Compound; Symmetry; System; expt.; Theory; Volume [Å3/atom]
In5GaP5Sb; Pmm2; -; -; SOGGA; 25.5
Y6Cu4AgAu; I4/mmm; -; -; r2SCAN; 21.6
HfVPt2Se8; P2/m; spins alternating (100) planes; -; rVV10; 23.0
Cu2SiSe3; P21/c; -1.5% biaxial strain in the (001) plane; -; PBEsol; 19.8
Nb5Pb; Cmmm; -; -; HSEsol; 18.2
Hf2Ge; I4/mcm; -1.5% uniaxial strain along [110]; -; vdW-DF3-opt1; 18.6
GeSeS; P2/m; -; -; PBEsol; 22.4
Pb4SrTe5; R-3m; +0.8% biaxial strain in the (0001) plane; -; r2SCAN; 35.9
CuAgIrBr6; R3; -1.2% biaxial strain in the (0001) plane; -; r2SCAN+D3(BJ); 24.8
Cd5HgS5Te; P3m1; at 8 GPa; -; HSE06; 24.2
C16H10HgN4S4; C2; -0.8% biaxial strain in the (001) plane; unstrained C16H10HgN4S4 (C2): volume 12.51 Å³/atom (105 K, diffraction); rVV10; 12.1
RbLaS2; R-3m; -; volume 30.54 Å³/atom (293 K, diffraction); CHGNet 0.3.0 (machine-learned potential); 31.1
HgZnTe2; P3m1; -; -; HSE06; 32.1
Sc4CSb2; I4/mmm; -; -; WC; 20.5
C15 TaCo2; -; -; volume 12.59 Å³/atom (diffraction); PET-OMat-S (machine-learned potential); 12.6
Nb2PdS4; C2/m; -; -; LDA; 16.6